Computed values

1. Ga3AlN4 [P-43m], +0.5% uniaxial strain along [111]: HSE06@PBE calculated smallest direct gap 3.361 eV; vs experimental value: Ga3AlN4 (alloy, P63mc): band gap 3.95 eV (film, 106 nm, 300 K, spectroscopic ellipsometry)
2. NbW [Cmme]: PW91 density of states within about 0.2 eV of the Fermi level 0.641 states/eV per atom
3. NbMnSi [P-62m], +3% biaxial strain in the (0001) plane: DFT (PBEsol) volume 13.6 Å³ per atom; vs experimental value: unstrained NbMnSi (P-62m): volume 14.07 Å³/atom (diffraction)
4. ScSbGe2Te2 [P4mm]: DFT (PBE) volume 24.7 Å³ per atom
5. ordered W0.5Mo0.5Te2, two-dimensional (2D) nanosheet: PW91 electron affinity 3.80 eV
6. Co7NiSi8 [R3]: PET-OMat-S (machine-learned potential) shear modulus (Hill average) 111.2 GPa, Young's modulus (Hill average) 285.2 GPa, elastic constant C11 373.1 GPa, elastic constant C12 144.1 GPa, elastic constant C13 140.2 GPa, elastic constant C33 373.4 GPa
7. ordered Ga0.5Al0.5P [P3m1]: DFT (PBEsol) density 3.247 g/cm³, mean distance to the nearest neighbour 2.359 Å, lattice constant a 3.847 Å, lattice constant c 18.99 Å, mean distance from the P site to its 4 nearest neighbours 2.362 Å
8. Sc2O2S [I4/mmm]: DFT (PBE) density 3.592 g/cm³, mean distance to the nearest neighbour 2.267 Å, lattice constant a 3.571 Å, lattice constant c 11.16 Å, mean distance from the S site to its 22 nearest neighbours 3.320 Å
9. nickel stannate [R3c]: DFT (PBEsol) volume 10.9 Å³ per atom
10. CoAgSn8 [C222]: SevenNet-l3i5 (machine-learned potential) volume 24.8 Å³ per atom
11. Co3Zn2O8 [P6_3mc], +1% biaxial strain in the (0001) plane: HSE03 largest spin moment on one atom 0.825 μB
12. CdZnSeTe [R3m], +2.4% biaxial strain in the (10-10) plane: Stillinger-Weber (force field) lowest optical phonon at the zone centre (negative if imaginary) 67.52 cm⁻¹
13. SnGe4Si [P3m1]: DFT (PBE) volume 25.3 Å³ per atom
14. Hg3Se2Te [P-3m1], on the lattice of Pb3Se2Te: DFT (PBE) density of states within about 0.2 eV of the Fermi level 0.678 states/eV per atom
15. TaSi2C3 [P3m1]: rev-vdW-DF2 formation energy 0.53 eV per atom
16. SnS, sheet, -1.5% biaxial strain in its plane: HSE06@PBE ionization energy 4.82 eV
17. ScInO3 [R3c], +0.75% biaxial strain in the (10-10) plane: PET-OMAD-S+D3(BJ) (machine-learned potential) energy relative to the unstrained cell 1.021 meV/atom, mean in-plane stress, positive in tension 1.764 GPa
18. Au2CuSn [P2_1/m]: r²SCAN+D3(BJ) calculated band gap 0.00 eV
19. CdZnCl4 [I-4]: DFT (PBEsol) bulk modulus 9 GPa
20. corundum-type Ti2O3 [R-3c], +1% uniaxial strain along [0001]: DFT (PBEsol) volume 10.2 Å³ per atom; vs experimental value: unstrained Ti2O3 (R-3c): volume 10.53 Å³/atom (diffraction)
21. Al4Sb3P [P-43m], -1% biaxial strain in the (001) plane: PET-OMat-S+D3(BJ) (machine-learned potential) volume 26.4 Å³ per atom
22. PdAuBi8 [C222], -3% biaxial strain in the (100) plane: DFT (r2SCAN) density of states within about 0.2 eV of the Fermi level 0.563 states/eV per atom, energy relative to the unstrained cell 14.13 meV/atom, mean in-plane stress, positive in tension -2.513 GPa
23. Ti2GaAl [Cmmm], +0.75% biaxial strain in the (100) plane: DFT (PBE) density of states within about 0.2 eV of the Fermi level 0.828 states/eV per atom, mean Fermi velocity 3.271 10⁵ m/s, energy relative to the unstrained cell 1.193 meV/atom, mean in-plane stress, positive in tension 1.609 GPa
24. Cd4SiS6 [Cc], +3% shear strain between [010] and [001]: HSE06@PBE calculated smallest direct gap 2.506 eV; vs experimental value: unstrained Cd4SiS6 (monoclinic, Cc): band gap 2.75 eV